Computed values

* Tl2SBr3Cl3 (space group Fmm2): LAK volume 29.1 Å³ per atom
* monoclinic YLaRbKTe<sub>4</sub> (space group P2/m), under biaxial strain of -1.6% in the (001) plane: HSE06 volume 37.8 Å³ per atom
* rhombohedral LaLi<sub>2</sub>O<sub>6</sub>I (space group R-3), at p = 8 GPa: revTPSS volume 11.8 Å³ per atom
* orthorhombic GeO<sub>2</sub> (space group Ama2): PET-OMAD-S (machine-learned potential) volume 16.4 Å³ per atom [experiment: GeO2 (P42/mnm): volume 9.26 Å³/atom (diffraction)]
* AlFBrI (space group R3m): r2SCAN+D3(BJ) volume 21.6 Å³ per atom
* rhombohedral Pb<sub>3</sub>Mg<sub>2</sub>S<sub>4</sub>Se (space group R3m): r2SCAN volume 30.0 Å³ per atom
* monoclinic TiZrO<sub>4</sub> (space group C2), under biaxial strain of -1.5% in the (001) plane: PBEsol volume 12.7 Å³ per atom
* orthorhombic LuLaSe<sub>2</sub>F<sub>2</sub> (space group Amm2): PET-MAD-S 1.6 (machine-learned potential) volume 23.7 Å³ per atom